First-principles data

- Cs2SnPCl (space group P-6m2): PET-OMat-S (machine-learned potential) volume 43.1 Å³ per atom
- B1 zirconium nitride: revPBE volume 12.3 Å³ per atom; vs measured: volume = 11.99 Å³/atom (diffraction)